Computed values

Calculations on TaMo5 (Cmmm) with HISS yield a computed band gap of 0.00 eV. With GFN1-xTB (tight binding), we obtain for BeCu2Cl4 (I-42m) (at 4 GPa) a lowest optical phonon at the zone centre (negative if imaginary) of 59.21 cm⁻¹. Experiment gives unstrained NiFe (alloy, Fm-3m) a saturation moment per atom of 1.64 μB (magnetic induction). With LDA+SOC, we obtain for L10 NiFe (P4/mmm) (+1% biaxial strain in the (110) plane) a magnetic moment of 1.58 μB per atom. With DFT (PBEsol), we obtain for RbMg4SbBi2 (P4/mmm) (with the lattice vectors of CsMg4SbBi2) (remark: without LO-TO splitting) a highest zone-center phonon of 260 cm⁻¹. With HSE12, we obtain for Cs2KCuF6 (Fm-3m) ((111) biaxial strain, ε∥ = -2.4%, ε⊥ = 0) a computed band gap of 5.11 eV. With PET-OMAD-S (machine-learned potential), we obtain for TaRuAs (F-43m) a formation energy of -0.39 eV per atom. Calculations on Li2ZnBr4 (P-42m) with DD-r²SCANH+SOC yield a computed band gap of 6.51 eV. With DFT-LDA, we obtain for Sn2Pb5Si (P3m1) a density of states within about 0.2 eV of the Fermi level of 0.251 states/eV per atom. Calculations on MgScNO (Pmma) with r²SCAN+D3(BJ)-ATM (remark: without LO-TO splitting) yield a highest zone-center phonon of 590 cm⁻¹. Calculations on SrLaZr2O6 (I-42m) with r²SCAN+rVV10 yield a volume of 13.8 Å³ per atom. Experiment gives unstrained CdGa2Se4 (I-4) a highest zone-centre phonon of 257 cm⁻¹ (single crystal, room-temperature Raman). With DFT (r2SCAN), we obtain for CdGa2Se4 (P-42m) (with the lattice vectors of ZnGa2Se4) (remark: without LO-TO splitting) a highest zone-center phonon of 276 cm⁻¹. Calculations on AgMn2InTe4 (I-42m) ((001) biaxial strain, ε∥ = +1.5%, ε⊥ = 0) with DD-RSH-CAM yield a computed smallest direct gap of 2.042 eV and a largest spin moment on one atom of 4.748 μB.